Simulation summary

r2SCAN+D3(BJ) gives AlB5N6 [P-62m] (-1.5% uniaxial strain along [1-100]) a mean electron effective mass of 0.73 m_e. GGA-PBE gives LuYAu2Bi4 [P4mm] a formation energy of -0.5 eV/atom. GGA-PBE predicts that Ga2PAs [P-4m2] has a computed band gap of 0.8 eV. Experimentally, Ga2PAs (alloy, F-43m) has a band gap of 2.0 eV (300 K). r2SCAN0 gives ordered In0.5Ga0.25Al0.25Sb [Pmm2] a computed smallest direct gap of 1.408 eV. r²SCAN predicts that Mn2CoB2O6 [Pnnm] has a net magnetic moment of 0.0 μB/atom. GGA-PBE predicts that InAl2P3 [P3m1] (-3.6% biaxial strain in the (0001) plane, other dimensions held) has a hole mass (harmonic mean over directions) of 0.327 m_e, an energy relative to the unstrained cell of 35.50 meV/atom and a mean in-plane stress, positive in tension of -7.428 GPa. PET-MAD-S 1.6 (machine-learned potential) gives NaAgIBr [R3m] a lowest optical phonon at the zone centre (negative if imaginary) of 48.13 cm⁻¹. r²SCAN gives zinc-blende copper monobromide (+1% biaxial strain in the (111) plane) a mean electron effective mass of 0.19 m_e. In the lab, unstrained CuBr (zincblende, F-43m) shows an electron mass of 0.2 m_e.